Calculated properties

r2SCAN meta-GGA predicts that MgHf3N4 [I4/mmm] (uniaxially strained by +2.25% along [001], zero transverse strain) (remark: doubtful) has a total energy per atom referenced to zero strain of 8.051 meV/atom.

DFT-LDA gives Fe2Al3Sn [Fd-3m] an average DOS within approximately ±0.4 eV of the Fermi level of 0.712 states/eV per atom.

r2SCAN meta-GGA gives BaLaPt [P4/nmm] (remark: without LO-TO splitting) a highest optical phonon frequency at Γ of 128 cm^-1.

r2SCAN meta-GGA predicts that NiRh2Ge3 [P-3m1] has a volume per atom of 13.7 Å3/atom.

HSE06+D3 predicts that C14H10N4O4 [P-1] (at 2 GPa) has a unit-cell parameter a of 3.518 angstrom, a lattice constant b of 7.332 angstrom, a lattice parameter c of 11.92 angstrom, a density ρ of 1.660 g/cc, a mean NN distance of 1.138 angstrom and a shortest H–neighbor distance in the first coordination shell of 1.063 angstrom. When C14H10N4O4 (P-1) is measured, a = 3.684, b = 7.582, c = 12.451 Å (single crystal, 298 K, single-crystal X-ray diffraction, on the paper's own axes).

r²SCAN+D3(BJ) gives N2O [Pnma] (at 6 GPa) a computed band gap of 5.86 eV.

HSE06 hybrid DFT predicts that Cd3N [P-6m2] has an average DOS within approximately ±0.2 eV of the Fermi level of 0.375 states/eV per atom and a Fermi velocity averaged over the Fermi surface of 7.010 10⁵ m/s.

r²SCAN+D3(BJ) gives pyrophyllite dehydroxylate (Al2Si4O11) a conduction-band effective mass of 0.51 m₀.

r²SCAN+rVV10 gives WCo3Si5 [I-4m2] (+1.6% (001) biaxial strain) a volume per atom of 13.3 Å3/atom.

r2SCAN meta-GGA gives Y2ZrCu6 [P6/mmm] a unit-cell parameter a of 7.261 angstrom, a lattice parameter c of 3.380 angstrom, a density ρ of 6.997 g/cc and a mean NN distance of 2.579 angstrom.

vdW-DF2 gives MnCoPtAl [F-43m] (+1% biaxial strain in the (110) plane) a magnetic moment per atom of 1.25 μ_B/atom.

r2SCAN meta-GGA predicts that BaRhO6I [P312] (remark: doubtful: two programs disagree under PBEsol) has a volume per atom of 15.3 Å3/atom.

HSE06 hybrid DFT predicts that Ta3AgAu2Zn6 [Cmmm] has a heat of formation of -0.09 eV/atom.

r2SCAN meta-GGA gives Ta3Ru [P4/mmm] (-0.75% (001) biaxial strain) a unit-cell parameter a of 3.180 angstrom, a lattice parameter c of 6.618 angstrom, a density ρ of 15.98 g/cc, a mean NN distance of 2.776 angstrom, a shortest Ta–neighbor distance in the first coordination shell of 2.761 angstrom and a longest Ta–neighbour distance in the first coordination sphere of 3.415 angstrom.

DFT-LDA gives Mn5Fe2Co3 [P4/mmm] (remark: doubtful: the average over energy may be far from the value at the Fermi level itself, and can even change the other way) an average DOS within approximately ±0.2 eV of the Fermi level of 0.996 states/eV per atom.

r²SCAN+D3(BJ) predicts that PoAsBr [P3m1] has a heat of formation of -0.32 eV/atom.